DFT results

| Crystal | Space group | Case | Method | Remark | Result | expt. |
|---|---|---|---|---|---|---|
| tetragonal In$_{2}$TaTi$_{3}$ | P4/mmm | at 10 GPa | r2SCAN | - | volume change -7.069 % | - |
| monoclinic C$_{4}$BiSbO$_{6}$ | Cm | - | HSE06+D3 | - | density ρ 4.718 g cm⁻³; average nearest-neighbor distance 1.512 angstrom; lattice parameter a 10.10 angstrom; cell parameter along the b axis 7.795 angstrom; lattice constant c 4.260 angstrom; ∠(a, c) of the conventional cell 94.43 deg | - |
| rhombohedral FeRu$_{3}$La$_{2}$ | R$\bar{3}$m | - | PBEsol | - | net magnetic moment μ 0.38 μB per atom | - |
| tetragonal FeSrN | P4/nmm | - | PBEsol | - | min. optical phonon freq. at Γ (imag. as negative) 70.00 cm-1 | - |
| trigonal RuSrTeO$_{6}$ | P312 | uniaxial strain ∥ [0001]: -2.4%, transverse dimensions constant | LDA | - | highest spin moment of any atom 1.397 Bohr magnetons | - |
| rhombohedral Ti$_{3}$S$_{3}$Se$_{2}$Te | R3 | at 0.5 GPa | rVV10 | - | mean atomic volume 21.8 Å3/atom | - |
| monoclinic Mg$_{2}$CaS$_{3}$ | C2/m | - | r2SCAN | - | one-third of the trace of the high-frequency dielectric tensor 4.864; orientationally averaged refractive index in the long-wavelength limit 2.205 | - |
| rhombohedral Si$_{4}$As$_{7}$N | R3 | - | vdW-DF2 | - | DOS within ~0.4 eV of E$_{F}$ 0.392 states/eV per atom | - |
| hexagonal zinc telluride | P6$_{4}$22 | - | GW (G0W0@r2SCAN) | - | theoretical energy gap 1.41 eV | ZnTe (F-43m): band gap 2.3 eV (bulk) |
| triclinic Sn$_{2}$Ti$_{2}$Te$_{3}$SSe$_{4}$ | P1 | +2.4% [010]/[001] shear strain | PBEsol | doubtful: the gap is so narrow that the bands may be crossed or inverted | theoretical energy gap 0.10 eV | - |
| α-AuO$_{2}$F$_{6}$ | - | at 2 GPa | HSE06+D3(BJ) | without LO-TO splitting | maximum zone-center phonon frequency (no LO-TO splitting) 2012 cm-1 | - |
| hexagonal Ga$_{3}$Rh$_{2}$Y | P6/mmm | - | r2SCAN | - | ρ$_{ph}$(300 K) in the ab plane 53.81 uOhm cm; e-ph resistivity at 300 K (I ∥ c) 20.02 uOhm cm; total EPC strength λ 0.779; 300 K electron mean free path 5.351 nm | - |
| Rb4H3Cl | Pm-3m | - | r2SCAN | - | isotropic aggregate V$_{P}$ 3.147 km s⁻¹; aggregate shear-wave velocity V$_{S}$ 1.832 km s⁻¹; Debye characteristic temperature from elastic data 192.5 K | - |
| trigonal SnGe$_{3}$C$_{2}$ | P3m1 | at 2.5 GPa | r2SCAN | - | mean atomic volume 16.6 Å3/atom | - |
| Ba3SrAsSe2I | Pm | - | B3LYP | - | aggregate shear-wave velocity V$_{S}$ 2.017 km s⁻¹; Debye characteristic temperature from elastic data 196.2 K | - |
| MgCdSi2As4 | I-4 | - | PET-MAD-S 1.6 (machine-learned potential) | - | C44 45.16 GPa; VRH Poisson's ratio 0.276; isotropic aggregate V$_{P}$ 4.934 km s⁻¹; aggregate shear-wave velocity V$_{S}$ 2.744 km s⁻¹; Debye characteristic temperature from elastic data 316.8 K | - |
| cubic FeYSr$_{2}$O$_{6}$ | Fm$\bar{3}$m | - | HSE06 | not the ground state | E$_{form}$ -2.47 eV/atom | - |
| cubic AlLiCs$_{2}$Cl$_{6}$ | Fm$\bar{3}$m | - | DD-r2SCANH | - | theoretical min. direct gap 7.316 eV | - |
| rhombohedral In$_{2}$Zn$_{2}$MgO$_{6}$ | R3m | - | MACE-MPA-0 (machine-learned potential) | - | C44 48.18 GPa; VRH Poisson's ratio 0.335; isotropic aggregate V$_{P}$ 5.803 km s⁻¹; aggregate shear-wave velocity V$_{S}$ 2.889 km s⁻¹; Debye characteristic temperature from elastic data 407.8 K | - |
| Hf2TaIr | P4/mmm | - | PBEsol | - | ρ$_{0λ}$ within the basal plane 8.048 10⁻¹⁶ Ω m²; ρλ product along [001] 17.13 10⁻¹⁶ Ω m² | - |
| tetragonal YIn$_{2}$Si$_{2}$ | I4/mmm | - | TPSS | - | DOS within ~0.2 eV of E$_{F}$ 0.540 states/eV per atom | - |
| monoclinic Sn$_{2}$Be$_{2}$P$_{3}$Sb | C2 | - | HSE06 | - | E$_{form}$ -0.19 eV/atom | - |
| LiCdSeI | R3m | - | r2SCAN | - | conduction-band effective mass 0.17 mₑ | - |
| trigonal Ba$_{2}$TeCl$_{2}$ | P$\bar{3}$m1 | - | WC | - | E$_{form}$ -2.28 eV/atom | - |
| half-Heusler ScAuSn | F-43m | -3% uniaxial strain along [001] | r2SCAN | - | mean atomic volume 22.4 Å3/atom | unstrained ScAuSn (F-43m): volume 22.04 Å³/atom (diffraction) |
| rhombohedral RuNb$_{4}$ | R$\bar{3}$m | - | rev-vdW-DF2 | - | DOS within ~0.4 eV of E$_{F}$ 0.695 states/eV per atom | - |
| Cd4ZnSSe4 | R3m | - | PBEsol | - | conduction-band effective mass 0.06 mₑ | - |
| tetragonal Pb$_{2}$AcKSe$_{4}$ | I4/mmm | - | SevenNet-l3i5 (machine-learned potential) | - | min. optical phonon freq. at Γ (imag. as negative) -39.94 cm-1 | - |
| rhombohedral TiInAlZnO$_{6}$ | R3 | - | PBEsol | - | one-third of the trace of the high-frequency dielectric tensor 4.996; orientationally averaged refractive index in the long-wavelength limit 2.235; Δn (n$_{e}$ − n$_{o}$) -0.147 | - |
| Na2BaSnCl6 | R3 | - | PBEsol | - | C33 20.33 GPa; C44 8.68 GPa; VRH Poisson's ratio 0.344; isotropic aggregate V$_{P}$ 3.047 km s⁻¹; aggregate shear-wave velocity V$_{S}$ 1.486 km s⁻¹; Debye characteristic temperature from elastic data 162.3 K | - |
| tetragonal TaTlNa$_{2}$Se$_{4}$ | I$\bar{4}$2m | - | r2SCAN+D3(BJ)-ATM | without LO-TO splitting | maximum zone-center phonon frequency (no LO-TO splitting) 272 cm-1 | - |
| cubic Pt$_{3}$NiSi$_{8}$ | Pm$\bar{3}$m | - | MACE-MPA-0 (machine-learned potential) | - | E$_{form}$ -0.38 eV/atom | - |